{"formula": "W2MoTe4Se2", "case": "sheet", "xc": "HSE06@PBE", "IP [eV]": 4.94}
{"formula": "rutile TiO2", "sg": "P42/mnm", "case": "(110) surface, 6.5 Å film", "xc": "GGA-PBEsol", "IP [eV]": 7.52, "lab value": "ionisation energy 8.2 eV ((110) face)"}
{"formula": "ordered Hf0.5Ti0.5O2", "sg": "C2/m", "case": "(100) surface plane, 15.4 Å film", "xc": "GGA-PBE", "IP [eV]": 6.04}
{"formula": "hexagonal GaTe", "sg": "P63/mmc", "case": "sheet, 2 layers", "xc": "r2SCAN+D3(BJ)", "IP [eV]": 5.11, "lab value": "GaTe (C2/m): ionisation energy 4.95 eV"}
{"formula": "boron nitride", "sg": "F-43m", "case": "(110) surface plane, 9.0 Å film", "xc": "r2SCAN meta-GGA", "IP [eV]": 6.92}
{"formula": "magnesium monoxide", "case": "(001)-cut slab, about 8 Å thick, with Zn for the outermost Mg", "xc": "GGA-PBEsol", "IP [eV]": 5.02}
{"formula": "ordered Mg0.5Cd0.25Zn0.25O", "sg": "P4mm", "case": "(110) surface plane, 4.4 Å film", "xc": "GGA-PBE", "IP [eV]": 5.11}
{"formula": "InGaSe2", "sg": "Cm", "case": "sheet, 2 layers", "xc": "r2SCAN+D3(BJ)", "remark": "doubtful", "IP [eV]": 5.91}
{"formula": "ordered PbS0.6Se0.2Te0.2", "sg": "R3m", "case": "(11-20) surface plane, 8.6 Å film", "xc": "HSEsol", "IP [eV]": 5.01}
{"formula": "cuprite (red copper oxide)", "case": "(111) surface plane, 7.3 Å film", "xc": "HSEsol", "IP [eV]": 5.84, "lab value": "ionisation energy 5.78 eV ((111) face, 90 K, 6 eV laser photoemission)"}
{"formula": "Sr2PbO4-type dicadmium stannate", "case": "(010) surface plane, 10.0 Å film", "xc": "PBE+D3", "IP [eV]": 5.95}
{"formula": "MgZnSSe", "sg": "P3m1", "case": "(11-20) surface, 16.1 Å film", "xc": "DFT-LDA", "IP [eV]": 6.17}